Calculated properties

Crystal & Symmetry & Theory & Result & experiment \\
\hline
monoclinic Tl$_2$OsBr$_4$F$_2$ & C2/m, #12 & HSE06 & computed band gap 2.03 eV & - \\
orthorhombic Cs$_2$LiSrBr$_5$ & Cmc2$_1$, #36 & r²SCAN + SOC & r2SCAN gap with the coupling 4.83 eV & - \\
hexagonal Co$_2$AsTe & P-6m2, #187 & r2SCAN & magnetic moment 0.63 μB per atom & - \\
PtAu2Zn & P4/mmm & r2SCAN & permittivity at 633 nm (ε1) -2.4; permittivity at 633 nm (ε2) 25 & - \\
tetragonal Ca$_3$Ag$_2$Al & P4/mmm, #123 & r2SCAN & bulk modulus 40 GPa & - \\
Sc4Pt2Au & R-3m & r2SCAN & wavelength (dip in reflectance) 440 nm; reflectance (dip in reflectance) 24 % & - \\
monoclinic (H$_3$O)CF$_3$SO$_3$ & P2$_1$/c, #14 & r²SCAN+rVV10 shifted to the HSE06 gap & refractive index at 589 nm (perpendicular to the bc plane) 1.46; refractive index at 589 nm (along b) 1.51; refractive index at 589 nm (along c) 1.52 & - \\
monoclinic Ru$_5$Ir$_7$ & Cm, #8 & r2SCAN & electrons per atom (filled shells, Ru 4d) 7.1; band centre from the Fermi level (filled shells, Ru 4d) -3.29 eV; electrons per atom (filled shells, Ir 5d) 7.8; band centre from the Fermi level (filled shells, Ir 5d) -3.88 eV & - \\
CrBr3 & R-3 & r²SCAN+U+rVV10 & bulk modulus 21 GPa & bulk modulus = 23 GPa (rhombohedral layered, ambient-pressure phase, 300 K, high-pressure X-ray powder diffraction) \\
monoclinic AsP$_2$ & C2/m, #12 & r²SCAN+rVV10 & elastic constant (C44) 20.5 GPa; elastic constant (C55) 18.2 GPa; elastic constant (C66) 12.6 GPa; elastic constant (C15) -8.4 GPa; elastic constant (C25) 2.3 GPa; elastic constant (C35) -17.4 GPa & - \\
orthorhombic gadolinium titanate & Cmc2$_1$, #36 & r2SCAN & bulk over shear modulus 2.71; longitudinal sound speed 5.90 km/s; transverse sound speed 2.93 km/s; mean sound speed 3.29 km/s; Debye temperature 428 K; minimum lattice thermal conductivity 1.2 W/(m K) & - \\
Tl-1201 (TlBa$_2$CuO$_5$) & - & r2SCAN & volume 15.3 Å³ per atom & volume = 15.71 Å³/atom (diffraction) \\
monoclinic SrTeO$_3$·H$_2$O & P2$_1$/c, #14 & r²SCAN+rVV10 & elastic constant (C11) 53.3 GPa; elastic constant (C12) 22.1 GPa; elastic constant (C13) 34.9 GPa; elastic constant (C22) 94.6 GPa; elastic constant (C23) 24.6 GPa; elastic constant (C33) 86.1 GPa & - \\
rhombohedral thallium arsenic selenide & R3m, #160 & r²SCAN+rVV10 shifted to the HSE06 gap & refractive index at long wavelengths 3.25; electronic permittivity 10.6; refractive index at 589 nm 3.92; birefringence at long wavelengths 0.195; birefringence at 589 nm 0.027; onset of direct absorption at 1 per μm 1.30 eV & refractive index = 3.15 (single crystal, at 3390 nm, light polarisation listed as perpendicular, [100] acoustic wave) \\
monoclinic KNdGeS$_4$ & P2$_1$, #4 & r²SCAN+rVV10 & electron mass (along b) 0.60 m_e; electron mass (at 2° from a) 1.4 m_e; electron mass (at 2° from the normal to the ab plane) 16 m_e & - \\
Ca3IrGa3 & C2/m & r2SCAN & resistivity times mean free path along worst axis 47.1 ×10⁻¹⁶ Ω m² & - \\
trigonal Rb$_3$AcNp$_2$O$_9$ & P-3m1, #164 & r2SCAN & electron mass (in the ab plane) 4.7 m_e; electron mass (along c) 35 m_e & - \\
HfPtZn11 & C2/m & r2SCAN & unscreened plasma energy of free electrons 5.05 eV; least unscreened plasma energy over polarisations 4.46 eV; lowest plasmon 13.21 eV; plasmonic quality −ε1/ε2 at 633 nm 0.25; sunlight absorbed by an opaque piece 35 %; daylight through a 10 nm film 23 % & - \\
C10H24AlN3 & P-1 & r²SCAN+rVV10 & elastic constant (C11) 17.1 GPa; elastic constant (C12) 6.6 GPa; elastic constant (C13) 8.1 GPa; elastic constant (C22) 27.7 GPa; elastic constant (C23) 8.5 GPa; elastic constant (C33) 20.6 GPa & - \\
tetragonal PaOsPO & P4/nmm, #129 & HSE06 & computed band gap 0.58 eV & - \\
tetragonal HfMoIr$_6$ & P4/mmm, #123 & r2SCAN & absorption of a small sphere in water (400 to 700 nm) 7.4 μm²/μm³; absorption of a small sphere in water (700 to 1350 nm) 2.7 μm²/μm³ & - \\
tetragonal CoZn$_4$ & I4/mmm, #139 & r2SCAN & plasma frequency 5.73 eV; rms Fermi velocity 8.51 ×10⁵ m/s; resistivity times mean free path 13.8 ×10⁻¹⁶ Ω m²; lowest plasma frequency 4.12 eV; highest plasma frequency 6.38 eV; resistivity times mean free path along best axis 11.3 ×10⁻¹⁶ Ω m² & - \\
monoclinic AlPSe & P2$_1$/m, #11 & r²SCAN+rVV10 & hole density of states mass 2.1 m_e; effective density of valence states at 300 K 7.6e+19 per cm³; distance to the next valence band 1.08 eV & - \\
hexagonal Hf$_2$ZrB$_6$ & P6/mmm, #191 & r2SCAN & mean Bader charge (Hf) 1.70 e; mean Bader charge (Zr) 1.62 e; mean Bader charge (B) -0.83 e & - \\